DFT results

minium (Pb3O4) by HSE06 hybrid DFT → computed band gap 2.1 eV; vs experiment: band gap 2.25 eV (red lead)
SrSc2In3 (P4/mmm), (101) face, 10.4 Å slab by HSE06 hybrid DFT → computed band gap 0.0 eV
IrCo4 (I4/mmm), (101) face, 7.6 Å slab by HSE06 hybrid DFT → computed band gap 0.0 eV
SrScCuSeTe2 (Cmcm), (110) face, 4.0 Å slab by HSE06 hybrid DFT → computed band gap 1.8 eV
RbCaSb, (100) surface slab, thickness ≈ 11 Å by HSEsol → computed band gap 1.6 eV
NaLuSe2 (R-3m), (11-20) face, 10.0 Å slab by r2SCAN meta-GGA → computed band gap 2.1 eV
Ge2Sb2SeTe4 (Cm) by DFT-LDA → computed band gap 0.0 eV; vs experiment: Ge2Sb2SeTe4 (alloy, R-3m): band gap 0.59 eV (film, FTIR reflectance and ellipsometry)
VMo4 (C2/m), (100) face, 12.6 Å slab by WC → computed band gap 0.0 eV
MgCuAs (P3m1) by HSE03 → computed band gap 0.0 eV
ordered Hg0.2Zn0.8S0.6Se0.4 (Imm2), (010) face, 7.9 Å slab by vdW-DF-cx → computed band gap 1.8 eV
TaRu, (010) surface slab, approx. thickness 10 Å, Cu instead of the outermost Ru by HSE12s → computed band gap 0.0 eV
filled beta-Mn-type Mo3Pd2N, (001) face, 10.2 Å slab by HSE03 → computed band gap 0.0 eV